| Crystal | Space group | System | Method | Remark | Result | expt. |
|---|---|---|---|---|---|---|
| tetragonal ferrous sulfide (FeS) | P4/nmm | freestanding sheet, 2 layers | PBE+D3(BJ) | doubtful | density of states within about 0.2 eV of the Fermi energy 0.527 states/eV per atom | - |
| trigonal Cu6In3ScGa2O12 | P-31m | - | MACE-MPA-0 (machine-learned potential) | - | mean atomic volume 13.2 Å^3/atom | - |
| monoclinic YSc5N6 | C2/m | - | PET-MAD-S 1.6 (machine-learned potential) | - | enthalpy of formation -2.15 eV per atom | - |
| monoclinic AlGaAs2 | Cm | - | PBEsol | - | unit-cell edge length a 6.941 Å; cell parameter along the b axis 4.008 Å; c 6.941 Å; ρ 4.498 g/cm3; mean nearest-neighbor separation 2.453 Å; average distance between Al and its 4 nearest neighbours 2.453 Å | - |
| tetragonal AgFeAs(001) surface | P4/nmm | 18.3 Å film | r2SCAN | doubtful | density of states within about 0.2 eV of the Fermi energy 0.428 states/eV per atom | - |
| rhombohedral HfZr2TiN4 | R3m | Ta substituting for Zr (site 1 of 2), 25% Ta | PBE | - | density of states within about 0.4 eV of the Fermi energy 0.372 states/eV per atom | - |
| marcasite-type ruthenium diphosphide(100) surface | - | 7.7 Å film | PBE+D2 | - | electron work function 4.91 eV | - |
| orthorhombic TaWMo2Se8 | Pmm2 | neutral Mo vacancy (site 1 of 2), 24-atom cell | PBE+D3(BJ) | - | density of states within about 0.4 eV of the Fermi energy 0.300 states/eV per atom | - |
| CuPt-ordered Ga2AsSb(11-20) surface | - | 4.2 Å film | PBE+D3(BJ) | - | CBM depth below vacuum 3.83 eV | - |
| monoclinic ScInN2 | C2/m | - | PBE | doubtful: it includes the strain energy of another functional's geometry | enthalpy of formation -0.78 eV per atom | - |
| trigonal NiAgIn3 | P3m1 | - | LDA | - | theoretical band-gap energy 0.00 eV | - |
| orthorhombic aluminium niobate (AlNbO4) | Cmmm | (010) slab, 9.7 Å film | MACE-MPA-0 (machine-learned potential) | - | surface energy per unit area 0.42 J m⁻² | - |
| spinel nickel cobalt sulfide | - | - | PBEsol | - | unit-cell edge length a 9.196 Å | a = 9.387 Å (X-ray powder diffraction) |
| theta-aluminum oxide | - | - | MACE-MPA-0 (machine-learned potential) | - | mean atomic volume 9.7 Å^3/atom | volume = 9.37 Å³/atom (diffraction) |
| hexagonal molybdenum mononitride (MoN) | P6_3/mmc | O substituting for N, 1 in 16 | PW91 | doubtful: it includes the strain energy of another functional's geometry | energy of substitution -0.59 eV | - |
| rhombohedral RhCo(10-11) surface | R-3m | 6.7 Å film | PBEsol | - | surface energy per unit area 2.54 J m⁻² | - |
| orthorhombic magnesium silicon nitride(010) surface | Pna2_1 | 6.5 Å film | PBE | - | theoretical band-gap energy 2.63 eV | bulk MgSiN2 (Pna21): band gap = 5.6 eV (X-ray emission and absorption) |
| RhAsI | P3m1 | sheet, 1 layer | LDA | doubtful: it includes the strain energy of another functional's geometry | enthalpy of formation -0.18 eV per atom | - |
| MgCdSe2 | R-3m | (11-20) surface, 3.9 Å film | PBEsol | - | theoretical band-gap energy 1.24 eV | - |
| B2 ruthenium aluminide(110) surface | - | 12.6 Å film | PBE | - | electron work function 4.88 eV | - |
| FeB-type manganese monoboride(001) surface | - | 8.2 Å film | PBE | - | magnetization M 0.79 μB/atom | - |
| monoclinic In4BrCl3 | Cm | - | LDA | doubtful: it includes the strain energy of another functional's geometry | alloy formation enthalpy from the Cmcm parent compounds InBr and InCl 8.188 meV/atom | - |
| rhombohedral BiSbTe3 | R3m | freestanding sheet, 3 layers | optB86b-vdW | - | theoretical smallest direct gap 0.342 eV | - |
| alpha-cristobalite SiO2 | P41212 | neutral Si vacancy, 24-atom cell | r2SCAN | doubtful | highest spin moment of any atom 0.821 Bohr magnetons | - |
| monoclinic La2SO6(001) surface | C2/c | 15.9 Å film | PBEsol | - | mean nearest-neighbor separation 1.855 Å; height difference between the highest and lowest nuclei in the film 14.44 Å; smallest interatomic separation 1.474 Å | - |
| trigonal In3AlGa2P3As3(10-10) surface | P31m | 6.2 Å film | PBEsol | - | CBM depth below vacuum 4.48 eV | - |
| monoclinic SnSSe | C2/m | - | PBE+D3(BJ) | doubtful | average electron effective mass 0.32 m0 | - |
| orthorhombic W2GeSi3(010) surface | Amm2 | 6.9 Å film | PBEsol | - | density of states within about 0.2 eV of the Fermi energy 0.681 states/eV per atom | - |
| orthorhombic Cu4MnCdSn2S8 | Amm2 | - | PET-OMat-S (machine-learned potential) | - | enthalpy of formation -0.42 eV per atom | - |
| tetragonal HfZrSi2O8 | I-4m2 | Ge substituting for Si (site 1 of 2), 1 in 6 | LDA | doubtful: it includes the strain energy of another functional's geometry | energy of substitution 3.83 eV | - |
| W2MoSi6 | C222 | (001) surface, 19.8 Å film | PET-OMAD-S (machine-learned potential) | - | surface energy per unit area 1.89 J m⁻² | - |
| monoclinic Nb4AsN3 | C2 | - | PET-MAD-S 1.6 (machine-learned potential) | - | Voigt–Reuss–Hill shear modulus 138.9 GPa; E_Hill 350.4 GPa; maximum zone-centre vibrational frequency of the computational cell 515.3 cm-1; alloy formation enthalpy from the I41md parent compounds NbN and NbAs 387.1 meV/atom; Poisson's ratio (Voigt–Reuss–Hill average) 0.261; polycrystalline P-wave velocity 7.329 km/s | - |